According to PET-OMAD-S (machine-learned potential), MgZnTe2 in R3m has a second-order elastic constant C44 of 13.21 GPa, a Poisson's ratio (Voigt–Reuss–Hill average) of 0.328, a vL (polycrystal) of 3.626 km/s, a polycrystalline shear wave velocity of 1.835 km/s and a Debye characteristic temperature from elastic data of 195.8 K.
According to DFT-PBEsol, zinc-blende ZnS in F-43m has a second-order elastic constant C44 of 48.38 GPa, a Poisson's ratio (Voigt–Reuss–Hill average) of 0.311, a vL (polycrystal) of 5.463 km/s, a polycrystalline shear wave velocity of 2.859 km/s and a Debye characteristic temperature from elastic data of 355.9 K. As measured, it has a C44 of 46.2 GPa (cubic ZnS structure), a Poisson's ratio of 0.29 (sphalerite, CVD material), a longitudinal speed of sound of 5.398 km/s (295 K, Voigt-Reuss-Hill average of measured elastic constants), a transverse speed of sound of 2.56 km/s (sphalerite, mean value for mineral) and a Debye temperature of 315 K (cubic, 300 K).
According to DFT-PBEsol, SiSn in P-6m2, No. 187 (biaxial ε∥ = -0.8%, (0001) plane) has a second-order elastic constant C44 of 27.84 GPa, a strain energy Es of 1.706 meV atom⁻¹, an average in-plane stress (σxx + σyy)/2 (tensile > 0) of -1.219 GPa, a Poisson's ratio (Voigt–Reuss–Hill average) of 0.257, a vL (polycrystal) of 5.008 km/s and a polycrystalline shear wave velocity of 2.863 km/s.
At the DFT-PBEsol level, gray antimony (Sb) (at 0.5 GPa) shows a second-order elastic constant C44 of 43.75 GPa, a Poisson's ratio (Voigt–Reuss–Hill average) of 0.243, a vL (polycrystal) of 3.554 km/s, a polycrystalline shear wave velocity of 2.070 km/s and a Debye characteristic temperature from elastic data of 221.4 K. As measured, Sb (R-3m) at ambient pressure has a longitudinal speed of sound of 3.4 km/s and a transverse speed of sound of 1.73 km/s (293 K). As measured, Sb (rhombohedral, R-3m) at ambient pressure has a Debye temperature of 211 K (0 K). As measured, Sb (trigonal, R-3m) at ambient pressure has a C44 of 39.6 GPa (single crystal, 298 K). As measured, Sb (α-As type, R-3m) at ambient pressure has a Poisson's ratio of 0.25.
At the PET-MAD-S 1.6 (machine-learned potential) level, BeHgS2 in P3m1, No. 156 shows a second-order elastic constant C44 of 27.07 GPa, a Poisson's ratio (Voigt–Reuss–Hill average) of 0.312, a vL (polycrystal) of 4.303 km/s, a polycrystalline shear wave velocity of 2.251 km/s and a Debye characteristic temperature from elastic data of 278.0 K.
At the DFT-r2SCAN level, Pd in Fm-3m shows a second-order elastic constant C44 of 57.24 GPa, a Drude ħω_p (rms average over x, y and z) of 7.288 eV, a direction-averaged ρλ of 4.489 10⁻¹⁶ Ω m², a Poisson's ratio (Voigt–Reuss–Hill average) of 0.406, a vL (polycrystal) of 4.450 km/s and a polycrystalline shear wave velocity of 1.772 km/s. In experiments on it, the C44 is 71.2 GPa (0 K, low-temperature limit), the plasma energy is 5.5 eV, the Poisson's ratio is 0.3893 (298 K, quasi-isotropic), the longitudinal speed of sound is 4.68 km/s (polycrystal) and the transverse speed of sound is 1.958 km/s (298 K, quasi-isotropic).
At the SevenNet-l3i5 (machine-learned potential) level, TiWAl6 in P4/mmm, No. 123 shows a second-order elastic constant C44 of 54.61 GPa, a Poisson's ratio (Voigt–Reuss–Hill average) of 0.374, a vL (polycrystal) of 5.765 km/s, a polycrystalline shear wave velocity of 2.587 km/s and a Debye characteristic temperature from elastic data of 349.7 K.
At the PET-MAD-S 1.6 (machine-learned potential) level, PtCuAl2 in P3m1 shows a second-order elastic constant C44 of 54.40 GPa, a Poisson's ratio (Voigt–Reuss–Hill average) of 0.325, a vL (polycrystal) of 4.600 km/s, a polycrystalline shear wave velocity of 2.342 km/s and a Debye characteristic temperature from elastic data of 320.4 K.
At the SevenNet-0 (machine-learned potential) level, ScInYN3 in P3m1, No. 156 shows a second-order elastic constant C44 of 64.75 GPa, a Poisson's ratio (Voigt–Reuss–Hill average) of 0.300, a vL (polycrystal) of 6.290 km/s, a polycrystalline shear wave velocity of 3.360 km/s and a Debye characteristic temperature from elastic data of 474.7 K.
At the MACE-MPA-0 (machine-learned potential) level, NiSn2 in P-3m1, No. 164 shows a second-order elastic constant C44 of 8.15 GPa, a Poisson's ratio (Voigt–Reuss–Hill average) of 0.438, a vL (polycrystal) of 3.196 km/s, a polycrystalline shear wave velocity of 1.064 km/s and a Debye characteristic temperature from elastic data of 130.5 K.
At the PET-OMAD-S (machine-learned potential) level, IrO2 in P42/mnm shows a second-order elastic constant C44 of 113.7 GPa and a Poisson's ratio (Voigt–Reuss–Hill average) of 0.343.
At the DFT-PBE level, Mo3Ag in Pm-3m, No. 221 shows a second-order elastic constant C44 of 149.8 GPa, a Poisson's ratio (Voigt–Reuss–Hill average) of 0.325, a vL (polycrystal) of 5.743 km/s, a polycrystalline shear wave velocity of 2.927 km/s and a Debye characteristic temperature from elastic data of 388.4 K.
At the PET-MAD-S 1.6 (machine-learned potential) level, K4CdSb2 in R-3m, No. 166 shows a second-order elastic constant C44 of 2.14 GPa, a Poisson's ratio (Voigt–Reuss–Hill average) of 0.320, a vL (polycrystal) of 2.697 km/s, a polycrystalline shear wave velocity of 1.389 km/s and a Debye characteristic temperature from elastic data of 130.2 K.
According to DFT-r2SCAN, NaLi2As in Fm-3m has a second-order elastic constant C44 of 32.15 GPa, a Poisson's ratio (Voigt–Reuss–Hill average) of 0.199, a vL (polycrystal) of 5.119 km/s, a polycrystalline shear wave velocity of 3.138 km/s and a Debye characteristic temperature from elastic data of 405.2 K.
At the PET-OMAD-S (machine-learned potential) level, ZrSiS in P4/nmm, No. 129 shows a second-order elastic constant C44 of 78.53 GPa, a Poisson's ratio (Voigt–Reuss–Hill average) of 0.234, a vL (polycrystal) of 6.932 km/s, a polycrystalline shear wave velocity of 4.084 km/s and a Debye characteristic temperature from elastic data of 528.6 K.
At the DFT-r2SCAN level, Zr in Fm-3m shows a second-order elastic constant C44 of 50.79 GPa, a Drude ħω_p (rms average over x, y and z) of 6.525 eV, a direction-averaged ρλ of 6.186 10⁻¹⁶ Ω m², a Poisson's ratio (Voigt–Reuss–Hill average) of 0.331, a vL (polycrystal) of 4.551 km/s and a polycrystalline shear wave velocity of 2.288 km/s. Measurements on Zr (P63/mmc) find a Poisson's ratio of 0.35 (298 K, grade 702, commercial purity) and a transverse speed of sound of 2.25 km/s (polycrystal, 293 K). Measurements on Zr (hexagonal, P63/mmc) find a longitudinal speed of sound of 4650 m/s, or 4.65 km/s (298 K).
At the PET-OMAD-S (machine-learned potential) level, TiAgGa2 in P4/mmm shows a second-order elastic constant C44 of 52.72 GPa, a Poisson's ratio (Voigt–Reuss–Hill average) of 0.325, a vL (polycrystal) of 4.550 km/s, a polycrystalline shear wave velocity of 2.317 km/s and a Debye characteristic temperature from elastic data of 309.6 K.
According to PET-OMAD-S (machine-learned potential), CdMgS2 in P3m1, No. 156 has a second-order elastic constant C44 of 14.85 GPa, a Poisson's ratio (Voigt–Reuss–Hill average) of 0.370, a vL (polycrystal) of 4.734 km/s, a polycrystalline shear wave velocity of 2.148 km/s and a Debye characteristic temperature from elastic data of 251.2 K.
According to DFT-PBEsol, Co4GeSi3 in R3, No. 146 has a second-order elastic constant C44 of 114.7 GPa, a Poisson's ratio (Voigt–Reuss–Hill average) of 0.281, a vL (polycrystal) of 7.140 km/s, a polycrystalline shear wave velocity of 3.939 km/s and a Debye characteristic temperature from elastic data of 589.5 K.
At the PET-OMAD-S (machine-learned potential) level, NbGa3 in I4/mmm, No. 139 shows a second-order elastic constant C44 of 61.07 GPa, a Poisson's ratio (Voigt–Reuss–Hill average) of 0.263, a vL (polycrystal) of 5.144 km/s, a polycrystalline shear wave velocity of 2.917 km/s and a Debye characteristic temperature from elastic data of 387.6 K.
According to DFT-PBEsol, In3NP2 in P3m1, No. 156 has a second-order elastic constant C44 of 28.02 GPa, a Poisson's ratio (Voigt–Reuss–Hill average) of 0.323, a hardness (Vickers, empirical estimate) of 4.682 GPa, a vL (polycrystal) of 4.722 km/s, a polycrystalline shear wave velocity of 2.416 km/s and a Debye characteristic temperature from elastic data of 288.0 K.
At the PET-MAD-S 1.6 (machine-learned potential) level, Hf3WAl2C2 in P3m1, No. 156 shows a second-order elastic constant C44 of 127.5 GPa, a Poisson's ratio (Voigt–Reuss–Hill average) of 0.190, a vL (polycrystal) of 5.321 km/s, a polycrystalline shear wave velocity of 3.292 km/s and a Debye characteristic temperature from elastic data of 434.0 K.
At the PET-OMAD-S (machine-learned potential) level, ZrTiN2 in R-3m, No. 166 shows a second-order elastic constant C44 of 177.5 GPa, a Poisson's ratio (Voigt–Reuss–Hill average) of 0.265, a vL (polycrystal) of 8.016 km/s, a polycrystalline shear wave velocity of 4.535 km/s and a Debye characteristic temperature from elastic data of 684.9 K.
According to SevenNet-l3i5 (machine-learned potential), GaBP2 in P-4m2, No. 115 has a second-order elastic constant C44 of 66.81 GPa, a Poisson's ratio (Voigt–Reuss–Hill average) of 0.315, a hardness (Vickers, empirical estimate) of 8.646 GPa, a vL (polycrystal) of 7.348 km/s, a polycrystalline shear wave velocity of 3.817 km/s and a Debye characteristic temperature from elastic data of 515.1 K.